tetragonal AgBGeO4 (#82); DFT-HSE06; formation energy -1.7 eV atom⁻¹
orthorhombic IrCo2PtSi4 (#47); PET-OMat-S (machine-learned potential); softest optical mode frequency at q = 0 (negative if unstable) -119.0 cm-1
trigonal InGaAlP3 (#156); SCAN; formation energy -0.5 eV atom⁻¹
ZrTaPt8 (Cmmm); EAM (force field) (remark: without LO-TO splitting); ω_max(Γ) 208 cm-1
tetragonal KMg4PAs2 (#123), at 2 GPa; DFT-r2SCAN; calculated energy gap 1.4 eV
hexagonal Ti3Co2Al3 (#189); optB88-vdW; formation energy -0.5 eV atom⁻¹
orthorhombic VSn2 (#70); DFT (LDA); DOS near EF (about ±0.4 eV) 0.713 states/eV per atom
trigonal Pd4CuIn5 (#156); DFT-PBEsol; average volume per atom 18 Å³ per atom
tetragonal SnCl2F (#139); DFT-r2SCAN (remark: doubtful); reciprocal of the direction-averaged inverse hole effective mass 0.536 m_0
orthorhombic tridymite (silica) (#20); DFT (LDA); calculated minimum direct energy gap 5.489 eV [experiment: SiO2 (P42/mnm): optical gap = 8.75 eV (single crystal, 290 K, optical absorption threshold)]
orthorhombic ordered Fe3Al0.75Ga0.25 (#44), spins ferromagnetic; DFT-PBEsol; formation energy -0.2 eV atom⁻¹
Ti4CoAu3 (P4/mmm); PBEsol+DMFT; calculated energy gap 0.0 eV
trigonal Ga5Al3TeSe7 (#156), at 3 GPa; HSE06+D3; average volume per atom 24 Å³ per atom
triclinic Hf4Pt4Zn3Cd (#2), +1.2% biaxial strain in the (010) plane; DFT-r2SCAN; a 5.024 Å; b 6.865 Å; c-axis lattice parameter 6.999 Å; calculated density 14.15 g/cc; mean nearest-neighbour distance 2.682 Å; shortest Zn–X distance (X in the first shell) 2.602 Å
Hf4Nb4Mo (I4/mmm), +2.4% uniaxial strain along [100]; DFT-r2SCAN; c-axis lattice parameter 3.330 Å; calculated density 11.14 g/cc; mean nearest-neighbour distance 2.811 Å; shortest Mo–X distance (X in the first shell) 2.823 Å; longest Mo bond length in the first coordination shell 2.823 Å; average transverse strain -0.721 %
rhombohedral ordered AlP0.2Sb0.8 (#160); HSE12; calculated minimum direct energy gap 1.168 eV
tetragonal Sc2Hf5ZrN8 (#139); DFT-r2SCAN; average volume per atom 12 Å³ per atom
WRu (Pm-3m), on the lattice of TiRu; SCAN; DOS near EF (about ±0.2 eV) 1.276 states/eV per atom; Fermi-surface average of vF 4.786 10⁵ m/s; spin polarization near EF 24.98 %; maximum local spin moment 0.491 Bohr magnetons
tetragonal Sr2NiO3Cl (#129); DFT-r2SCAN; net magnetization 0.1 μB per atom
trigonal TlNiGaF6 (#149); DFT-HSE06; net magnetization 0.2 μB per atom
tetragonal YRh2B2C (#139), at 5 GPa; TM; calculated energy gap 0.0 eV
trigonal Pb3Cd3S2Se4 (#164); PET-OMat-S (machine-learned potential); formation energy -0.5 eV atom⁻¹
rhombohedral FeCuSbAsS6 (#146); DFT-r2SCAN (remark: doubtful: it includes the strain energy of another functional's geometry); formation energy -0.2 eV atom⁻¹
trigonal Pt2NiCuAl6 (#156), on the lattice of Pt2NiAgAl6; DFT-r2SCAN; DOS near EF (about ±0.2 eV) 0.192 states/eV per atom